Computed values

HfSeTe in P3m1, trigonal
functional: optB88-vdW
volume: 28.7 Å³/atom

ordered In0.25Al0.75N in P3m1, trigonal, +2.4% biaxial strain in the (0001) plane
functional: PET-MAD-S 1.6+D3(BJ) (machine-learned potential)
volume: 11.9 Å³/atom

zinc telluride in P3m1, trigonal
functional: DFT-PBEsol
volume: 27.9 Å³/atom
lab value: ZnTe (F-43m): volume = 28.22 Å³/atom (diffraction)

Mg3Cd3Se5Te in P3m1, -1.6% uniaxial strain along [0001]
functional: DFT (LDA)
remark: doubtful: the cell isn't fully relaxed
uniaxial stress, positive in tension: -0.796 GPa

HfV3Ga2C2 in P3m1, trigonal, on the lattice of HfV3Al2C2
functional: DFT-r2SCAN
mean distance to the nearest neighbour: 2.232 Å
mean distance from the Ga site to its 12 nearest neighbours: 2.891 Å

HfMo in Cmm2, orthorhombic
functional: mBEEF
density of states within about 0.2 eV of the Fermi level: 1.065 states/eV per atom

La3Y3Bi3Te2Se in Cm, monoclinic, at 2 GPa
functional: DFT (LDA)
density of states within about 0.4 eV of the Fermi level: 0.484 states/eV per atom

AgAu2TeSe3I in Cm, +1.5% uniaxial strain along [001]
functional: PET-OMAD-S (machine-learned potential)
remark: without LO-TO splitting
highest zone-center phonon: 216 cm-1

wurtzite CdS in P63mc
functional: DFT (LDA)
theoretical band gap: 0.93 eV
lab value: band gap = 2.5 eV (wurtzite)

Sr2HfTe4 in Pbam
functional: DFT-r2SCAN
remark: doubtful
mean electronic relative permittivity: 7.823
long-wavelength refractive index (mean over directions): 2.797

Na2AsF5 in I4mm, tetragonal
functional: GW (G0W0@LDA)
theoretical smallest direct gap: 8.605 eV

Cs3La3S3Te2Se in Cm, monoclinic
functional: r2SCAN+SOC
volume: 36.9 Å³/atom

chalcopyrite cadmium tin arsenide, -0.5% biaxial strain in the (100) plane
functional: HISS
theoretical band gap: 0.65 eV
lab value: unstrained CdSnAs2 (chalcopyrite, I-42d): band gap = 0.26 eV (0 K)

ordered RuRh2In2.5Ga0.5 in I4mm, tetragonal, +3% uniaxial strain along [110], other dimensions held
functional: PET-MAD-S 1.6 (machine-learned potential)
remark: without LO-TO splitting
highest zone-center phonon: 216 cm-1

In3N2P in P3m1, trigonal, +3% uniaxial strain along [11-20], other dimensions held
functional: DFT-r2SCAN
lowest optical phonon at the zone centre (negative if imaginary): 38.30 cm⁻¹

WZrS2Se2 in P3m1, trigonal, +0.8% biaxial strain in the (0001) plane
functional: DFT (LDA)
density of states within about 0.2 eV of the Fermi level: 0.299 states/eV per atom

ordered Mg0.8Hg0.2O in C2/m, monoclinic
functional: SG4
electron effective mass: 0.28 m_e

Zn5CdS2Se4 in P1, triclinic
functional: MACE-MPA-0 (machine-learned potential)
volume: 23.5 Å³/atom

Ga4AlN2As3 in R3m, rhombohedral, +1% biaxial strain in the (0001) plane
functional: DFT-HSE06
volume: 18.2 Å³/atom

ordered CsNi2Se1.5S0.5 in Amm2, orthorhombic
functional: DFT-HSE06
remark: doubtful: it relaxed to a cell whose proportions differ from the given one's by over 8%
theoretical band gap: 0.34 eV

LiBeAs in P-6m2, hexagonal
functional: r2SCAN+D3(BJ)
formation energy: 0.22 eV/atom

TiPt6Pd in P4/mmm, tetragonal
functional: DFT-PBEsol
elastic constant C33: 367.6 GPa
elastic constant C44: 125.3 GPa
Poisson's ratio (Hill average): 0.330
longitudinal speed of sound in a polycrystal: 4.666 km/s
transverse speed of sound in a polycrystal: 2.352 km/s
elastic Debye temperature: 319.6 K

half-Heusler CuMgBi in F-43m, at 3 GPa
functional: DFT-PBEsol
density of states within about 0.2 eV of the Fermi level: 0.181 states/eV per atom
mean Fermi velocity: 7.895 10⁵ m/s

Ga7PSb6 in I-4m2, tetragonal
functional: DFT-r2SCAN
remark: without LO-TO splitting
highest zone-center phonon: 315 cm-1

KCdSbCl6 in P312, trigonal
functional: optPBE-vdW
theoretical smallest direct gap: 3.428 eV

Hf3TeS2H3Br3 in Cm, monoclinic
functional: rev-vdW-DF2
remark: doubtful: it includes the strain energy of another functional's geometry
energy of mixing from HfSHBr and HfTeHBr in the R3m structure: 3.225 meV/atom

barium molybdate in P21/m, monoclinic
functional: DFT-PBEsol
hole mass (harmonic mean over directions): 3.203 m_e
shear modulus (Hill average): 15.20 GPa
Young's modulus (Hill average): 40.34 GPa
Poisson's ratio (Hill average): 0.327
longitudinal speed of sound in a polycrystal: 3.483 km/s
transverse speed of sound in a polycrystal: 1.767 km/s

Al5Si in P-62m
functional: DFT-HSE06
volume: 16.0 Å³/atom

ZrGaAl2 in I4/mmm
functional: DFT (LDA)
volume: 16.8 Å³/atom

Ti2In in Cmcm
functional: DFT-r2SCAN
longest distance from In to its first shell of neighbours: 3.134 Å

germanium monoselenide in Cmcm, orthorhombic
functional: DFT-HSE06
theoretical band gap: 0.00 eV
lab value: GeSe (orthorhombic, Pnma): band gap = 1.1 eV (indirect)

ordered Ga0.4Al0.6N in R3m, rhombohedral, at 4 GPa
functional: revPBE0
theoretical band gap: 5.09 eV
lab value: Ga0.4Al0.6N (alloy, wurtzite, P63mc): band gap = 4.72 eV (film, 295 K, optical transmission)